Calculated properties

GGA-PBE gives Cl4 Hf2 S1 Se1 (space group P4/mmm) a mean atomic volume of 31.8 Å³ per atom.
GGA-PBE predicts that ordered Sn₁.₅Ge₀.₅C (space group P3m1) has a mean atomic volume of 20.8 Å³ per atom.
RPBE+U predicts that SrCaTi2O6 (space group Cmmm) (-2% biaxial strain in the (001) plane) has a mean atomic volume of 12.0 Å³ per atom.
GGA-PBEsol gives rocksalt cerium monotelluride (biaxial ε_∥ = -1.5%, (001) plane) a mean atomic volume of 29.4 Å³ per atom. Experimentally, unstrained CeTe (Fm-3m) has a volume of 31.95 Å³/atom (diffraction).
PET-OMAD-S (machine-learned potential) gives C1 N1 Nb2 (space group P3m1) (biaxial ε_∥ = -1.5%, (0001) plane) (remark: doubtful: it relaxed to a cell whose proportions differ from the given one's by over 8%) a mean atomic volume of 13.3 Å³ per atom.
rev-vdW-DF2 predicts that ordered MoS₁.₅Te₀.₅ (space group P3̄m1) (P3m1 configuration, 5% heteroatomic pairs) has a mean atomic volume of 19.6 Å³ per atom.
PET-MAD-S 1.6+D3(BJ) (machine-learned potential) gives GaAlO3 (space group R-3) a mean atomic volume of 9.0 Å³ per atom.
GGA-PBE predicts that C1 Ti1 Zr1 (space group R3m) has a mean atomic volume of 15.2 Å³ per atom.
PET-OMat-S (machine-learned potential) predicts that V2SeTe (space group P-6m2) (remark: not the ground state) has a mean atomic volume of 20.1 Å³ per atom.
SevenNet-0 (machine-learned potential) gives ordered Ge₁.₅Si₁.₅N₄ (space group C2) a mean atomic volume of 10.6 Å³ per atom.
PET-MAD-S 1.6 (machine-learned potential) predicts that ordered Sn₀.₂₅Si₀.₇₅ (space group P3m1) (under 1.5 GPa) has a mean atomic volume of 22.9 Å³ per atom.
DFT-LDA predicts that B2 N1 P1 (space group P6̄m2) has a mean atomic volume of 11.7 Å³ per atom.
GGA-PBEsol gives Ta3VW2N6 (space group Pmm2) (+1.5% biaxial strain in the (001) plane) a mean atomic volume of 10.3 Å³ per atom.
GGA-PBEsol gives C5 Si4 Ti1 (space group Imm2) a mean atomic volume of 10.8 Å³ per atom.
rigid-ion Morse (force field) gives Mg1 O3 Zn2 (space group P6₃mc) (biaxial ε_∥ = +1%, (101̄0) plane) a mean atomic volume of 11.9 Å³ per atom.
SevenNet-0+D3(BJ) (machine-learned potential) gives ordered SrZr₀.₅Ti₀.₅O₃ (space group Pmm2) a mean atomic volume of 13.5 Å³ per atom.